We ran GGA-PBE on the magnesium cadmium oxide MgCd2O3 (P-3m1) ((0001) biaxial strain, ε_∥ = +2%, ε_⊥ = 0) and found that its lowest optical phonon frequency at Γ (imaginary shown as negative) is 84.38 1/cm.

We ran MS2 on ordered Nb0.5Ta0.5N (P-6m2) and found that its DOS near E_F (about ±0.2 eV) is 0.049 states/eV per atom.

When niobium phosphide (I41md) is calculated with GGA-PBEsol, the volume per atom is 15.5 Å³ per atom.

We ran GGA-PBEsol on B3AlN2As2 (P3m1) and found that its a-axis lattice constant is 3.128 Å, its length of lattice vector c is 10.46 Å, its ρ_calc is 4.444 g/cc and its average distance from each atom to its closest neighbor is 1.759 Å.

When the molybdenum iron boride MoFe2B4 (Immm) ([010] axis strained uniaxially by -0.5%) is calculated with DFT-LDA, the magnetic moment per atom is 0.18 μ_B/atom.

When B4AlNAs4 (R3m) is calculated with GGA-PBEsol, the ρ_calc is 4.844 g/cc, the average distance from each atom to its closest neighbor is 1.951 Å, the a-axis lattice constant is 3.331 Å, the length of lattice vector c is 41.10 Å and the average distance from the As site to the atoms in its nearest-neighbour shell is 2.058 Å.

When Ga3NPAs (P3m1) (on the lattice of Al3NPAs) is calculated with GGA-PBE, the DOS near E_F (about ±0.2 eV) is 0.083 states/eV per atom.

As measured, Rh (Fm-3m) has a Poisson's ratio of 0.26 (fcc) and a longitudinal speed of sound of 6190 m/s (fcc, 293 K). We ran GGA-PBE on rhodium metal (Fm-3m) (remark: doubtful) and found that its Poisson's ratio (Hill) is 0.252 and its longitudinal sound speed in the polycrystalline material is 6.190 km s⁻¹.

We ran rSCAN on nickel(II) selenide (Fm-3m) (ε_biax = +1.5% in the (001) plane) and found that its calculated E_gap is 0.00 eV.

We ran PET-MAD-S 1.6 (machine-learned potential) on NbRe3S4Te4 (R3m) and found that its lowest optical phonon frequency at Γ (imaginary shown as negative) is 88.90 1/cm.

We ran PBEsol+D3(BJ) on Cs4Au6S5 (P31m) (+3% biaxial strain in the (0001) plane) (remark: doubtful: it relaxed to a cell whose proportions differ from the given one's by over 8%) and found that its hole conductivity effective mass (directional harmonic mean) is 1.329 m0, its E(ε) − E(0) is 6.010 meV per atom and its mean in-plane normal stress in the tension-positive convention is 1.142 GPa.

Measurements on CdSe (P63mc) find a volume of 28.05 Å³/atom (diffraction). When hexagonal cadmium selenide is calculated with r²SCAN, the volume per atom is 28.8 Å³ per atom.

We ran PET-OMat-S (machine-learned potential) on the lithium gold antimonide LiAuSb (P42/mmc) and found that its configurational energy (F-43m ordering taken as zero) is 42.53 meV per atom.

We ran r²SCAN on GeSi4C5 (I-4m2) (remark: doubtful) and found that its average electron effective mass is 0.30 m0.

When Li3BiTe3 (R3c) is calculated with PET-MAD-S 1.6+D3(BJ) (machine-learned potential), the second-order elastic constant C44 is 9.04 GPa.

We ran GGA-PBE on the gallium aluminum arsenide Ga2AlAs3 (P3m1) and found that its ΔE_f is -0.39 eV per atom.

We ran GGA-PBEsol on the magnesium beryllium zinc sulfide MgBeZn2S4 (R3m) ([1-100] axis strained uniaxially by -2.4%) and found that its a-axis lattice constant is 3.688 Å, its length of lattice vector c is 37.20 Å, its ρ_calc is 3.271 g/cc, its average distance from each atom to its closest neighbor is 2.239 Å, its minimum first-shell coordination distance d_min of Be is 2.077 Å and its maximum distance from Be to its first-shell neighbors is 2.249 Å.

We ran r2SCAN+rVV10 on VTiGe2Si2 (F222) (remark: doubtful: it includes the strain energy of another functional's geometry) and found that its ΔE_f is -0.36 eV per atom.

We ran GGA-PBEsol on Ti3Ni3Al2 (Pm) (-2% uniaxial strain along [001]) and found that its DOS near E_F (about ±0.2 eV) is 0.885 states/eV per atom, its E(ε) − E(0) is 3.947 meV per atom and its σ_uniaxial (tensile > 0) is -4.679 GPa.

We ran HSE06@PBE on rhombohedral potassium hexafluoroarsenate ([11-20] axis strained uniaxially by -1.5%) and found that its calculated direct band gap is 7.264 eV.

We ran r²SCAN on ordered HgSe0.5Te0.5 (R3m) (constrained to the Cd2SeTe lattice) (remark: without LO-TO splitting) and found that its top zone-centre optical mode is 163 1/cm.

When the ytterbium silicide YbSi (Cmcm) ([100] axis strained uniaxially by +0.8%) is calculated with r²SCAN (remark: 4f levels left out), the calculated E_gap is 0.00 eV.

When SiGe7 (P-43m) (+1.6% biaxial strain in the (111) plane, other dimensions held) is calculated with Tersoff (force field), the lowest optical phonon frequency at Γ (imaginary shown as negative) is 155.3 1/cm.

We ran PW91 on HfTi3O8 (Cm) (-1.5% biaxial strain in the (100) plane, other dimensions held) (remark: doubtful) and found that its hole conductivity effective mass (directional harmonic mean) is 4.445 m0.

When MnCuZnAl intermetallic (P4mm) is calculated with PET-OMat-S (machine-learned potential), the bulk modulus is 117 GPa.

We ran MACE-MPA-0 (machine-learned potential) on Sc3LaC (Pm-3m) (remark: without LO-TO splitting) and found that its top zone-centre optical mode is 210 1/cm.

We ran DFT-LDA on B3N2P (Cm) ([010] axis strained uniaxially by -2.4%) and found that its average electron effective mass is 0.48 m0.

When GaCuPCl (R3m) ([0001] axis strained uniaxially by +4.5%) is calculated with HSE, the calculated E_gap is 2.34 eV.

We ran GGA-PBE on CdZnSi2Se6 (R3) and found that its average electron effective mass is 0.09 m0.

When a sheet of bismuth(III) telluride (in-plane strain: -1%, biaxial) is calculated with PET-OMat-S+D3(BJ) (machine-learned potential) (remark: without LO-TO splitting), the top zone-centre optical mode is 152 1/cm.

When the calcium aluminum germanide CaAl2Ge2 (P-3m1) ([0001] axis strained uniaxially by +1.6%) is calculated with WC, the DOS near E_F (about ±0.2 eV) is 0.110 states/eV per atom.

In the lab, Sn0.1Ge0.9 (alloy, Fd-3m) shows a smallest direct gap of 0.53 eV (film, 59 nm, 82 K, photovoltage spectroscopy). When ordered Sn0.1Ge0.9 (Imm2) ([001] axis strained uniaxially by +1.6%) is calculated with DFT-LDA, the calculated E_gap is 0.00 eV.